DFT results

When WO2 (P21/c) is measured, the volume is 11.09 Å³/atom (diffraction). At the DFT (PBEsol) level, rutile tungsten(IV) oxide shows an atomic volume of 11 Å^3/atom.

At the DFT (PBEsol) level, GeSi₅ (No. 119) (-0.5% biaxial strain in the (110) plane) shows an atomic volume of 20 Å^3/atom.

According to rev-vdW-DF2, AlB₃N₄ (No. 6) has a unit-cell edge length a of 4.471 angstrom, a lattice constant b of 2.631 angstrom, a unit-cell parameter c of 5.221 angstrom, a ρ_calc of 3.147 g cm⁻³, an average nearest-neighbor distance ⟨d_NN⟩ of 1.543 angstrom and a ∠(a, c) of the conventional cell of 97.40 °.

At the DFT (PBEsol) level, Ag₃Cd (No. 58) (-1% biaxial strain in the (100) plane) shows a theoretical E_g of 0.0 eV.

At the DFT (PBEsol) level, Au₂AgCu (No. 225) shows an atomic volume of 16 Å^3/atom.

When Cd0.5Zn0.5S0.5Se0.5 (wurtzite, P63mc) is measured, the band gap is 2.45 eV (film, 300 K, optical transmission). According to HSE06@PBE, CdZnSSe (No. 8) (+3% biaxial strain in the (010) plane, other dimensions held) has a theoretical min. direct gap of 1.575 eV.

According to DFT (LDA), antifluorite K2Se (Fm-3m) (+3% biaxial strain in the (001) plane, other dimensions held) has a theoretical E_g of 1.8 eV.

According to DFT (PBEsol), Ag₃Cu₂NiSn₂ (No. 6) has a density of states within about 0.2 eV of the Fermi energy of 0.358 states/eV per atom.